| formula | space group | case | theory | remark | result | experiment |
|---|---|---|---|---|---|---|
| NbHf₂TiSi₈ | Pmm2, no. 25 | - | r2SCAN | - | density of states N(E) averaged over approximately EF ± 0.4 eV 0.314 states/eV per atom | - |
| double perovskite cesium silver indium bromide | - | - | PBE | - | unit-cell parameter a 11.21 Å; D_calc 4.561 g/cm^3; average nearest-neighbor distance 2.996 Å | a = 11 Å (cubic double perovskite, powder, XRD) |
| half-Heusler PtScSb | - | - | CHGNet 0.3.0 (machine-learned potential) | without LO-TO splitting | highest optical phonon frequency at Γ 101 cm-1 | - |
| nickel cobalt sulfide | Fd3̄m, no. 227 | -3.6% biaxial strain parallel to (110) | PET-OMat-S (machine-learned potential) | - | volume 14 Å3/atom | - |